{"compound": "CrMo3N4", "space_group": "P-3m1, trigonal", "system": "substitutional vanadium on the chromium site, 1 of 4 replaced", "method": "DFT-r2SCAN", "remark": "doubtful", "density of states within about 0.4 eV of the Fermi level [states/eV per atom]": 0.361, "spin polarisation near the Fermi level [%]": -4.77, "net spin moment of the cell [μB]": 5.456, "largest spin moment on one atom [μB]": 2.167}
{"compound": "iridium oxide", "space_group": "P42/mnm, tetragonal", "system": "(001) facet, 6.3 Å slab", "method": "PET-MAD-S 1.6 (machine-learned potential)", "surface energy [J/m2]": 2.83}
{"compound": "titanium dioxide(B)", "system": "(100) facet, 11.8 Å slab", "method": "DFT-PBE", "surface energy [J/m2]": 0.69, "experimental value": "TiO2 (rutile, P42/mnm): mean surface energy = 2.2 J/m² (anhydrous surface)"}
{"compound": "GaZrHf", "space_group": "Ima2, orthorhombic", "method": "DFT-r2SCAN", "density [g/cm³]": 9.432, "mean distance to the nearest neighbour [Å]": 2.797, "lattice constant a [Å]": 5.337, "lattice constant b [Å]": 6.690, "lattice constant c [Å]": 6.695, "mean distance from Zr to its 5 nearest neighbours [Å]": 2.874}
{"compound": "PbSi4C5", "space_group": "R3m, rhombohedral", "system": "neutral point defect Pb_Si (site 4 of 4), supercell size: 30 atoms", "method": "DFT-HSE06", "computed widest gap near the Fermi level [eV]": 1.066, "computed gap between filled and empty levels [eV]": 1.066}
{"compound": "L11 NiCu", "space_group": "R-3m, rhombohedral", "method": "DFT (LDA)", "volume [Å³/atom]": 10.5}
{"compound": "3R-MoS2", "space_group": "R3m", "system": "sheet, 3 layers", "method": "HSE06@PBE", "remark": "doubtful", "electron affinity [eV]": 3.82, "experimental value": "MoS2 (P63/mmc): electron affinity = 4 eV"}
{"compound": "CrSiTe3", "space_group": "R-3", "method": "PET-OMat-S+D3(BJ) (machine-learned potential)", "formation energy [eV/atom]": -0.20}
{"compound": "L10 PdNi", "space_group": "P4/mmm, tetragonal", "system": "(110) facet, 7.5 Å slab", "method": "MEAM (force field)", "surface energy [J/m2]": 1.72}
{"compound": "Al2Ti3Y3C2", "space_group": "P4mm, tetragonal", "system": "neutral point defect v_Al (8-fold site), 30-atom supercell, referenced to the pure elements", "method": "MACE-MPA-0 (machine-learned potential)", "formation energy [eV]": 2.19}
{"compound": "Ge3Si", "space_group": "R3m, rhombohedral", "system": "point defect As_Si, 1 of 7 replaced", "method": "DFT-PBEsol", "lattice constant a [Å]": 3.998, "lattice constant c [Å]": 19.52, "mean distance from the doped site to its 4 nearest neighbours [Å]": 2.517, "change in volume per atom [%]": 1.517}
{"compound": "In2ScYN4", "space_group": "R3m, rhombohedral", "method": "DFT-PBEsol", "formation energy [eV/atom]": -0.90}
{"compound": "β-magnesium chloride", "system": "point defect Ga_Mg, 1 of 9 replaced", "method": "PBE+D3(BJ)", "net spin moment of the cell [μB]": 0.926, "largest spin moment on one atom [μB]": 0.386}
{"compound": "AlScBr4Cl2", "space_group": "P-1, triclinic", "method": "PW91", "remark": "doubtful: it includes the strain energy of another functional's geometry", "energy of mixing from ScAlCl6 and ScAlBr6 in the R-3 structure [meV/atom]": 7.566}
{"compound": "Bi2NiPd", "space_group": "P-3m1, trigonal", "method": "DFT-PBE", "elastic constant C13 [GPa]": 76.76, "elastic constant C33 [GPa]": 122.8, "elastic constant C44 [GPa]": 41.11, "Poisson's ratio (Hill average)": 0.354, "longitudinal speed of sound in a polycrystal [km/s]": 3.398, "transverse speed of sound in a polycrystal [km/s]": 1.616}
{"compound": "Al2PSb", "space_group": "R3m, rhombohedral", "system": "(11-20) facet, 8.3 Å slab", "method": "PBE0@PBE", "electron affinity [eV]": 3.60}
{"compound": "Ir2Co", "space_group": "C2/c, monoclinic", "system": "(001) facet, 10.8 Å slab", "method": "DFT-r2SCAN", "remark": "doubtful: it includes the strain energy of another functional's geometry", "surface energy [J/m2]": 2.16}
{"compound": "open-framework silicon (Si24)", "space_group": "Cmcm, orthorhombic", "system": "neutral point defect v_Si (site 3 of 3), 60-atom supercell, referenced to the pure elements", "method": "DFT-PBE", "remark": "doubtful: it includes the strain energy of another functional's geometry", "formation energy [eV]": 2.97}
{"compound": "delta-HAlO2", "space_group": "Pmn21, orthorhombic", "system": "neutral point defect v_H, supercell size: 32 atoms", "method": "DFT-PBEsol", "mean outward shift of the defect site's first shell of neighbours [Å]": 0.024, "largest shift of a host atom [Å]": 0.052}
{"compound": "PbSn2GeSi4O16", "space_group": "Cm, monoclinic", "method": "DFT-r2SCAN", "mean distance from Ge to its 6 nearest neighbours [Å]": 1.906, "mean distance from Pb to its 6 nearest neighbours [Å]": 2.101}
{"compound": "SnGeBi4Te8", "space_group": "C2/m, monoclinic", "system": "atomically thin sheet, 2-layer", "method": "vdW-DF-C09", "ionization energy [eV]": 5.09}
{"compound": "O3-potassium chromium disulfide", "method": "optB88-vdW", "largest spin moment on one atom [μB]": 2.936, "experimental value": "ordered moment = 3.04 μB (powder, for Cr, neutron diffraction)"}
{"compound": "In2SbAs", "space_group": "P-4m2, tetragonal", "system": "neutral point defect v_As, 32-atom supercell, referenced to the pure elements", "method": "PET-OMAD-S (machine-learned potential)", "formation energy [eV]": 2.16}
{"compound": "B20-type rhodium germanide", "system": "(001) facet, 12.1 Å slab", "method": "DFT-PBE", "work function [eV]": 4.48}